{"compound": "Zr2NbMo2C5", "space_group": "I4/mmm", "method": "PET-MAD-S 1.6 (machine-learned potential)", "C44 [GPa]": 97.67}
{"compound": "NbSSe", "system": "ultrathin sheet", "method": "r²SCAN", "remark": "doubtful", "work function [eV]": 6.0}
{"compound": "TiOHCl", "space_group": "No. 25", "method": "GGA-PBE", "average volume per atom [A^3/atom]": 13}
{"compound": "Ga₂ScAlO₆", "space_group": "No. 146", "system": "ordering with R3 symmetry, 88% of pairs unlike", "method": "GGA-PBEsol", "formation energy from the elements [eV per atom]": -2.6}
{"compound": "WTe₂ (tungsten ditelluride)", "system": "ultrathin sheet", "method": "DFT-LDA", "density of electronic states g(E) within roughly 0.2 eV on either side of the Fermi level [states/eV per atom]": 0.170}
{"compound": "Ba₂HfZrO₆", "space_group": "No. 123", "system": "biaxial ε∥ = -0.8%, (110) plane", "method": "SCAN", "average volume per atom [A^3/atom]": 14}
{"compound": "W3VS8", "space_group": "Pmm2", "method": "GFN1-xTB (tight binding)", "average volume per atom [A^3/atom]": 17}
{"compound": "Cd₂SSe", "space_group": "No. 160", "method": "GGA-PBEsol", "unit cell dimension a [Å]": 4.201, "c lattice constant [Å]": 20.62, "ρ [g/cm3]": 5.310, "mean NN distance [Å]": 2.546}
{"compound": "Ca₂AgSn", "space_group": "No. 38", "system": "under biaxial strain of +2.4% in the (100) plane, other dimensions fixed", "method": "revPBE", "E_strain [meV/atom]": 7.671, "mean in-plane stress σ∥ (positive = tensile) [GPa]": 1.701}
{"compound": "SnGe", "space_group": "No. 166", "system": "under biaxial strain of +3% in the (0001) plane, other dimensions fixed", "method": "r²SCAN", "density of electronic states g(E) within roughly 0.2 eV on either side of the Fermi level [states/eV per atom]": 0.157, "Fermi velocity averaged over the Fermi surface [10⁵ m/s]": 4.724, "E_strain [meV/atom]": 17.01, "mean in-plane stress σ∥ (positive = tensile) [GPa]": 3.081}
{"compound": "TaV₂N₃", "space_group": "No. 187", "method": "PET-OMat-S (machine-learned potential)", "lowest Γ-point phonon frequency excluding acoustic modes (imaginary reported as negative) [cm⁻¹]": 164.8}
{"compound": "hexagonal diamond silicon", "system": "biaxial ε∥ = -0.5%, (101̄0) plane", "method": "SCC-DFTB (tight binding)", "average volume per atom [A^3/atom]": 20, "experiment": "unstrained Si (Fd-3m): volume 20.02 Å³/atom (298 K, diffraction)"}
{"compound": "Sr₂ZrTiO₆", "space_group": "No. 87", "method": "GGA-PBEsol", "εs": 74}
{"compound": "B33 CuZr", "system": "biaxial ε∥ = +1.5%, (100) plane", "method": "PET-OMat-S (machine-learned potential)", "average volume per atom [A^3/atom]": 18}
{"compound": "tetragonal hafnia", "system": "biaxial ε∥ = -3.6%, (001) plane", "method": "HSE06@PBE", "computed smallest valence-to-conduction band gap at the same k-point [eV]": 6.556, "experiment": "unstrained HfO2 (phase not stated): smallest direct gap 5.9 eV"}
{"compound": "Pt₄GeSi₃", "space_group": "No. 146", "system": "keeping the Co₄GeSi₃ lattice", "method": "GGA-PBEsol", "mean NN distance [Å]": 2.287, "mean distance between the platinum site and the 13 closest atoms [Å]": 2.557}
{"compound": "In₆Se₅S", "system": "ultrathin sheet, +1% in-plane biaxial strain", "method": "GGA-PBE", "remark": "doubtful", "ionization energy [eV]": 5.9}
{"compound": "As₄S₃Se₃", "system": "ultrathin sheet, -1% in-plane biaxial strain", "method": "GGA-PBE", "E_strain [meV/atom]": 1.512, "average in-plane stress (tensile positive) [N/m]": -0.507}
{"compound": "CdBr2", "system": "sheet", "method": "PET-MAD-S 1.6 (machine-learned potential)", "lowest Γ-point phonon frequency excluding acoustic modes (imaginary reported as negative) [cm⁻¹]": 74.32}
{"compound": "ScAl2N3", "space_group": "P3m1", "method": "HSE", "computed energy band gap [eV]": 4.2}
{"compound": "MnTiCl₆", "system": "ultrathin sheet, +2.4% in-plane biaxial strain", "method": "PBE+D2", "electron affinity (EA) [eV]": 5.7}
{"compound": "NbSn₂Te₆", "space_group": "No. 12", "system": "keeping the NbPt₂Te₆ lattice", "method": "GGA-PBEsol", "mean NN distance [Å]": 2.778, "mean distance between the tin site and the 6 closest atoms [Å]": 2.894}
{"compound": "Si₄GeSn₃", "space_group": "No. 3", "system": "+1% [010] uniaxial strain", "method": "TPSS", "density of electronic states g(E) within roughly 0.2 eV on either side of the Fermi level [states/eV per atom]": 0.030}
{"compound": "SnGeSi₆", "space_group": "No. 111", "system": "at 2 gigapascals", "method": "r²SCAN", "average volume per atom [A^3/atom]": 22}